Simulation summary

| Formula | Symmetry | Case | Theory | Remark | Result | experiment |
|---|---|---|---|---|---|---|
| ordered PtS1.5Se0.5 | Pm | - | r2SCAN+rVV10 | - | cell volume per atom 19.4 A^3/atom | - |
| CaZr2Pt3 | P4/mmm | - | r²SCAN | - | heat of formation -1.05 eV atom⁻¹ | - |
| HfTe | Pnma | - | r²SCAN | - | lowest optical phonon frequency at Γ (imaginary shown as negative) 73.70 cm^-1 | - |
| FePt2Hg | P4/mmm | on the lattice of FePt2Zn | WC | - | computed VBM–CBM gap 0.00 eV | - |
| Al3SbS4Se2 | Cm | - | GGA-PBEsol | - | lowest optical phonon frequency at Γ (imaginary shown as negative) 34.46 cm^-1; average high-frequency dielectric constant 6.075; long-wavelength index of refraction (isotropic average) 2.465 | - |
| AgMg2AlS4 | I-42m | - | HSE | - | heat of formation -1.23 eV atom⁻¹ | - |
| Sr2MgAs2 | Cmc21 | - | r²SCAN | - | computed minimum direct band gap 1.671 eV | - |
| NbPdGe | P63/mmc | - | HSE | - | elastic stiffness constant C33 282.0 GPa; elastic stiffness constant C44 57.43 GPa; Poisson's ratio from the Hill-averaged bulk and shear moduli 0.347; aggregate compressional wave velocity VP 5.426 km/s; S-wave velocity of the polycrystalline material 2.623 km/s; θD from the mean sound velocity 350.6 K | - |
| CsAg2ScP2O8 | P-3m1 | on the lattice of CsK2ScP2O8 | SevenNet-l3i5 (machine-learned potential) | without LO-TO splitting | top zone-centre optical mode 1042 cm^-1 | - |
| ZrZnGa2 | P4/mmm | - | GGA-PBEsol | - | resistivity ρ at 300 K 7.4 micro-ohm cm | - |
| ZrAl | P4/mmm | - | WC | - | density of states N(E) averaged over approximately EF ± 0.2 eV 0.762 states/eV per atom; average Fermi velocity 4.836 10⁵ m/s; ħω_p (directional average) 5.309 eV; basal-plane Drude plasma energy ħω_p 5.637 eV; intraband plasma energy for polarisation parallel to the c axis 4.585 eV; bulk resistivity × MFP, directional mean 9.561 10⁻¹⁶ Ω m² | - |
| TiW2MoSi8 | Cmmm | - | r²SCAN | - | heat of formation -0.37 eV atom⁻¹ | - |
| W2OF8 | C2/m | ε_biax = +2.4% in the (001) plane | HSE | - | computed VBM–CBM gap 1.09 eV | - |
| BaSr2CdTe4 | P2/m | - | GGA-PBEsol | - | cell volume per atom 35.6 A^3/atom | - |
| GaAlIn2N4 | Pc | - | r²SCAN | - | average high-frequency dielectric constant 5.931; long-wavelength index of refraction (isotropic average) 2.436 | - |
| LaPdP | P-6m2 | - | HSE | - | density of states N(E) averaged over approximately EF ± 0.2 eV 0.221 states/eV per atom; average Fermi velocity 3.466 10⁵ m/s | - |
| CsK4CuO2Se | P4/mmm | +1.5% strain along the [001] axis, no transverse cell relaxation | mBEEF | - | strain-induced change in total energy 1.081 meV atom⁻¹; σ (uniaxial, tension positive) 0.785 GPa | - |
| MgCd3S3Te | Pmn21 | - | r2SCAN+D4 | - | cell volume per atom 26.6 A^3/atom | - |
| Zr2AgZn | P4/mmm | - | r²SCAN | without LO-TO splitting | top zone-centre optical mode 183 cm^-1 | - |
| Y3GaO6 | Cmc21 | - | GGA-PBEsol | without LO-TO splitting | top zone-centre optical mode 657 cm^-1 | - |
| barium monoferrite (BaFe2S4) | - | - | r²SCAN | without LO-TO splitting | top zone-centre optical mode 400 cm^-1 | - |
| Ga3AlB3N7 | R3m | - | PET-OMAD-S (machine-learned potential) | - | heat of formation -0.69 eV atom⁻¹ | - |
| CuInAl3GaO8 | R3m | - | r²SCAN | - | computed VBM–CBM gap 0.17 eV | - |
| monoclinic H2CdO2 | - | - | r²SCAN | - | lowest optical phonon frequency at Γ (imaginary shown as negative) 71.43 cm^-1; average high-frequency dielectric constant 3.225; long-wavelength index of refraction (isotropic average) 1.796 | H2CdO2 (P-3m1): refractive index 1.7 (at 589 nm, along c) |
| MnCoPtNi | Pmmm | ε_biax = -1.5% in the (001) plane | HSE | - | computed VBM–CBM gap 0.00 eV | - |
| In2Al4P3As3 | P3m1 | using the Ga2Al4P3As3 cell parameters | r2SCAN+D4 | - | computed VBM–CBM gap 1.65 eV | - |
| 1T-TaS2 | P-3m1 | ε_biax = -1.2% in the (0001) plane | rVV10 | without LO-TO splitting | top zone-centre optical mode 363 cm^-1 | unstrained TaS2 (2H, P63/mmc): highest zone-centre phonon 404 cm⁻¹ (single crystal, 300 K, Raman spectroscopy) |
| NbTiSiGe3 | C2 | - | rev-vdW-DF2 | doubtful: it includes the strain energy of another functional's geometry | heat of formation -0.34 eV atom⁻¹ | - |
| Mg4SnSiO8 | F-43m | - | SOGGA11 | - | harmonic mean of the directional hole effective masses 3.688 m0; GH 67.31 GPa; aggregate Young's modulus Y (VRH) 173.3 GPa; max. Γ phonon freq. (computed cell) 757.6 cm^-1; excess enthalpy over a mechanical mixture of Fd-3m Mg2SiO4 and Fd-3m Mg2SnO4 24.07 meV atom⁻¹; Poisson's ratio from the Hill-averaged bulk and shear moduli 0.287 | - |
| BaBiSe3 | C2/m | - | r²SCAN | - | harmonic mean of the directional hole effective masses 0.301 m0 | - |
| La4RuAu | Cmmm | - | r²SCAN | - | density of states N(E) averaged over approximately EF ± 0.2 eV 1.137 states/eV per atom; ħω_p (directional average) 2.601 eV; bulk resistivity × MFP, directional mean 23.16 10⁻¹⁶ Ω m² | - |
| Y2LaSi6 | P6/mmm | - | PET-OMat-S (machine-learned potential) | - | heat of formation -0.58 eV atom⁻¹ | - |